* MgZn$_{2}$O$_{3}$ (P3m1), N on the O site (site 3 of 6), 16.7% N: GGA-PBEsol unit-cell parameter a 3.230 Å, length of lattice vector c 15.78 Å, ⟨d⟩ from the doped site to its 4 NNs 1.997 Å, atomic volume change ΔΩ/Ω$_{0}$ 0.157 %
* AlIn$_{3}$Ga$_{2}$P$_{2}$Sb$_{4}$ (C2): GGA-PBEsol theoretical energy gap 0.00 eV
* ordered Ge$_{1.5}$Si$_{1.5}$N$_{4}$ (P$\bar{6}$), C on the N site (next to 1 Ge and 2 Si), 6.25% C: GGA-PBEsol total spin moment m$_{s}$ of the cell 1 μ_B, max. atomic spin moment m$_{s}$ 0.385 μ_B
* Hf$_{4}$TaS$_{6}$Te$_{4}$ (P$\bar{3}$m1), Cl on the Te site (site 2 of 2), 1 in 16: r²SCAN+rVV10 mean density of states in a window of roughly ±0.4 eV centred on E$_{F}$ 0.339 states/eV per atom
* (11$\bar{2}$0)-oriented rhombohedral perovskite BiAlO$_{3}$ surface, 10.7 Å film: GGA-PBEsol average nearest-neighbor distance 1.944 Å, film thickness measured between the outermost atomic centers 10.14 Å, closest atom–atom distance 1.800 Å
* (11$\bar{2}$0)-oriented ordered Mg$_{0.5}$Zn$_{0.5}$O surface (P3m1), 4.9 Å film: PBEsol+D3 (remark: doubtful: it includes the strain energy of another functional's geometry) surface energy per unit area 1.65 J m-2
* (001)-oriented RuCo$_{6}$ surface (C2/m), 16.4 Å film: GGA-PBEsol E$_{vac}$ − E$_{F}$ 4.28 eV
* ordered W$_{0.5}$Mo$_{0.5}$N (P6$_{3}$/mmc): PET-MAD-S 1.6 (machine-learned potential) Voigt–Reuss–Hill shear modulus 169.4 GPa, Hill-averaged Young's modulus 427.5 GPa, C11 489.6 GPa, C12 215.7 GPa, C13 171.3 GPa, C33 596.7 GPa
* SnGeS2 (Pmc21), sheet, 4 layers: HSE06@PBE (remark: doubtful) electron affinity χ 2.97 eV
* ZnTiSb2 (R3m), sheet, 3 layers: PET-OMat-S+D3(BJ) (machine-learned potential) energy of cleavage 0.64 J m-2
* MnP-type platinum monogermanide (Pnma): r²SCAN ΔH$_{f}$ -0.47 eV/atom [observed: formation enthalpy -91 kJ/mol (by direct synthesis calorimetry)]
* TiSnS$_{3}$Se (P3m1), neutral Se-site vacancy, 24-atom cell, from the pure elements: LDA (remark: doubtful: it includes the strain energy of another functional's geometry) defect formation energy 1.20 eV
* rutile vanadium dioxide: LDA unit-cell parameter a 4.532 Å, length of lattice vector c 2.720 Å [observed: a = 4.53, c = 2.869 Å (rutile, high-temperature tetragonal phase)]
* Sn$_{6}$As$_{3}$I$_{2}$Cl (C2/m), neutral Sn on the I site, 36-atom cell, from the pure elements: GGA-PBE (remark: doubtful) defect formation energy 1.52 eV
* Ga$_{2}$AlP$_{3}$ (P3m1), neutral P-site vacancy (next to 3 Al and 1 Ga), 24-atom cell: HSE06 (remark: doubtful) total spin moment m$_{s}$ of the cell 0.500 μ_B, max. atomic spin moment m$_{s}$ 0.038 μ_B
* actinium (Ac), (110) surface slab, about 10 Å thick, with Pb for the outermost Ac: GGA-PBEsol average nearest-neighbor distance 3.410 Å, height difference Δz between the highest and lowest atoms 6.735 Å, nearest-neighbour separation between a substitutional atom and the host film 3.368 Å
* ordered W$_{0.5}$Mo$_{0.5}$Te$_{2}$ (Cm): PBE0@PBE theoretical energy gap 1.67 eV
* Zn3SSeTe (Cm): GGA-PBE unit-cell parameter a 13.56 Å, lattice constant b 4.095 Å, length of lattice vector c 5.763 Å, D$_{calc}$ 4.983 g/cc, average nearest-neighbor distance 2.435 Å, β (conventional cell) 115.1 degrees
* (100)-oriented Ni$_{2}$Cu$_{5}$ surface (C2/m), 8.2 Å film: r²SCAN+rVV10 mean density of states in a window of roughly ±0.2 eV centred on E$_{F}$ 0.641 states/eV per atom
* VCo$_{2}$Sn (Fm$\bar{3}$m), Al on the Sn site, 1 in 8: GGA-PBE unit-cell parameter a 5.991 Å, ⟨d⟩ from the doped site to its 8 NNs 2.493 Å, atomic volume change ΔΩ/Ω$_{0}$ -1.457 %
* CrReO$_{4}$ (P$\bar{4}$3m): PET-OMat-S (machine-learned potential) average volume per atom 14.7 A^3/atom [observed: CrReO4 (C2/m): volume 10.23 Å³/atom (diffraction)]
* ordered AlAs$_{0.125}$P$_{0.375}$Sb$_{0.5}$ (R3m): PBE+D3(BJ) theoretical energy gap 0.45 eV
* WSiC2 (P3m1), neutral Si-on-W antisite (site 1 of 2), 32-atom cell, from the pure elements: LDA (remark: doubtful: it includes the strain energy of another functional's geometry) defect formation energy -0.04 eV
* NbSnS$_{4}$ (C2/m), 2D slab, 2 layers: optB88-vdW mean density of states in a window of roughly ±0.2 eV centred on E$_{F}$ 0.431 states/eV per atom